PBEsol run on aluminum hydride (space group R-3c, rhombohedral) (remark: doubtful: it includes the strain energy of another functional's geometry) finished: ΔHf = -0.07 eV/atom; vs lab value: formation enthalpy -11.4 kJ/mol (powder, calorimetry)
PET-OMAD-S (machine-learned potential) run on TiSi3C4 (space group P3m1), -4.5% uniaxial strain along [11-20] finished: average volume per atom = 10.7 Å^3/atom
PBE run on rubidium trisulfide (space group Cmc21, orthorhombic), (100)-plane biaxial strain: +0.5% finished: directionally averaged hole effective mass (harmonic mean) = 3.405 m₀, elastic strain energy = 0.098 meV atom⁻¹, average of the two in-plane principal stresses (tension taken as positive) = 0.103 GPa
PBEsol run on NaAgHgTe2 (space group P-4m2) finished: ΔHf = -0.26 eV/atom
PBE run on Rb2MoO4 (space group C2/m), +1.5% uniaxial strain along [100] (remark: doubtful) finished: me* = 2.17 m₀
SevenNet-0 (machine-learned potential) run on INa3O (space group Pm-3m, cubic), (001)-plane biaxial strain: -2.4% finished: average volume per atom = 20.5 Å^3/atom
PBEsol run on PtAg intermetallic (space group P-6m2, hexagonal) finished: density of electronic states g(E) within roughly 0.2 eV on either side of the Fermi level = 0.389 states/eV per atom, mean carrier speed at the Fermi energy = 8.704 10⁵ m/s
r²SCAN run on TlCu7O4 (thallium copper oxide) (space group P2/m, monoclinic) finished: average Tl-site bond length (2 nearest neighbors) = 2.610 angstrom